ullmannite-type PdSbS: calculated and measured properties

Lattice constant a. Calculations give 6.161 Å with PBEsol, 6.267 Å with PBE and 6.242 Å with r2SCAN. In the lab it is 6.185 Å.